First-principles data

compound & symmetry & case & method & atomic volume [A^3/atom] & lab value \\
\hline
quartz-type BPO4 & P3121 & - & DFT-HSE06 & 9.7 & volume 9.48 Å³/atom (diffraction) \\
Si$_{4}$B$_{2}$O$_{11}$ & C2 & - & r²SCAN+rVV10 & 13.2 & - \\
BaLu$_{2}$ZnO$_{5}$ & Pmmn & - & DFT-r2SCAN & 13.4 & - \\
1T-tantalum carbosulfide & P$\bar{3}$m1 & - & DFT-PBE & 17.9 & - \\
MgZrF$_{6}$ (magnesium hexafluorozirconate) & R$\bar{3}$ & - & r²SCAN+rVV10 & 13.7 & - \\
Hf$_{2}$CdN & P6$_{3}$/mmc & - & DFT-r2SCAN & 16.8 & - \\
Li4Co7O14 & C2/m & - & r²SCAN+U & 9.0 & - \\
Si$_{3}$B$_{4}$O$_{12}$ & R3 & - & DFT-PBE & 27.2 & - \\
Mo$_{5}$Si$_{2}$P & I4/mcm & non-spin-polarized & DFT-PBE & 14.2 & - \\
PdCl$_{2}$ (palladium(II) chloride) & Cm & - & r²SCAN+rVV10 & 22.2 & PdCl2 (Pnnm): volume 23.33 Å³/atom (diffraction) \\
Fe5Co2P & I4/mmm & - & DFT-r2SCAN & 11.4 & - \\
La$_{2}$AgAl$_{3}$ & P6/mmm & - & DFT-r2SCAN & 24.7 & - \\
Pr$_{2}$Mg$_{5}$Bi$_{5}$ & R$\bar{3}$m & - & DFT-r2SCAN & 30.1 & - \\
chalcopyrite LiInTe2 & I-42d & - & HSEsol & 32.1 & - \\
Bi$_{3}$O$_{3}$(OH)S & Cmc2$_{1}$ & - & r²SCAN+rVV10 & 15.2 & - \\
K2MoF6 & C2/m & - & r²SCAN+U & 18.9 & - \\